Computed values

Within r2SCAN+rVV10, orthorhombic O2Rb2Sn [#19] is found to have a compression modulus of 26 GPa.
the monoclinic Ca2GePt2(111) surface [#15] was studied in r2SCAN meta-GGA, where its E_vac − E_F equals 2.61 eV.
In the lab, O2Sr (tetragonal, I4/mmm) shows a density of 4.78 g/cm³ (298 K). orthorhombic O2Sr [#71] was studied in r2SCAN meta-GGA, where its density ρ equals 4.35 g/cm3, its energy above the lowest-energy combination of other phases equals 23 meV per atom and its cohesive energy per atom equals 4.55 eV/atom.
Within r2SCAN meta-GGA, tetragonal ordered Mg0.5Hg0.5SiP2 [#82] is found to have a density ρ of 4.01 g/cm3, an energy above the lowest-energy combination of other phases of -5 meV per atom and a cohesive energy per atom of 3.46 eV/atom.
triclinic Al11NO15 [#1] was studied in Boltzmann equation in the hybrid HSE06, where its ratio of coherences' conductivity κ_C to total lattice thermal conductivity at 300 K (Boltzmann equation, HSE06) equals 2.75 %, its ratio of maximum to minimum directional lattice thermal conductivity at 300 K from the Boltzmann transport equation with HSE06 equals 1.17, its lowest principal lattice thermal conductivity (LTC) at 300 K from an HSE06 phonon BTE calculation equals 25.62 W/m-K, its HSE06-BTE average phonon linewidth normalized by frequency at 300 K equals 0.74 % and its average lattice thermal conductivity at 300 K (HSE06) equals 28.05 W/m-K.
Within r2SCAN+rVV10, tetragonal ordered MgTe0.75S0.25 [#115] is found to have a theoretical E_g (direct) of 2.69 eV.
orthorhombic GeN2Zn was studied in derived from AMSET without the carriers' screening of phonons (r2SCAN's bands fitted to HSE06's, with spin-orbit coupling), and from the phonons' Boltzmann equation (r2SCAN+rVV10), where its p-type zT_max at 600 K with κ_lat extrapolated from 300 K equals 0.0199.
Within r2SCAN+U, CaCu2O3 [Cmmm] is found to have a density ρ of 5.01 g/cm3 and an energy above the lowest-energy combination of other phases of 40 meV per atom.
monoclinic GeO5SnSr [#15] (wavelength: 589) was studied in HSE06 with independent particles, at 589 nm, where its refractive index n at 589 nm from the HSE06 band structure (below the direct band gap) equals 1.80 and its Δn at 589 nm (HSE06 bands, for hν < direct E_g) equals 0.036.
usovite-type Ba2CaCoF14V2 was studied in r2SCAN+U, where its compression modulus equals 67 GPa.
When In0.5Ga1.5O3 (alloy, monoclinic beta-Ga2O3 type (dominant), C2/m) is measured, the band gap is 4.55 eV (film). Within r2SCAN meta-GGA, InGa3O6 [Cm] is found to have a theoretical E_g of 2.59 eV.
Within r2SCAN+rVV10, triclinic SScSe [#2] is found to have a compression modulus of 60 GPa.
tetragonal AgAlHg2Te4 [#121] was studied in r2SCAN meta-GGA, where its net magnetization equals 0.00 Bohr magnetons per atom.
Within a fit to the RPA's screening (on r2SCAN's bands), orthorhombic CsF6LaPb [#44] is found to have a screening wavenumber of 1.33 Å⁻¹.
Within r2SCAN meta-GGA, the stannite CdCu2GeTe4(001) surface is found to have a surface energy γ of 0.32 J/m2.
hexagonal CSnTiV [#186] was studied in r2SCAN meta-GGA (remark: the magnetic order is undecided), where its maximum atomic magnetic moment μ_max equals 0.47 μB, its μ_0M_s equals 0.00 T, its magnitude of the spin polarization at the Fermi level equals 0.00 % and its ferromagnetic stabilization energy relative to the lowest competing magnetic order equals -2 meV per magnetic atom.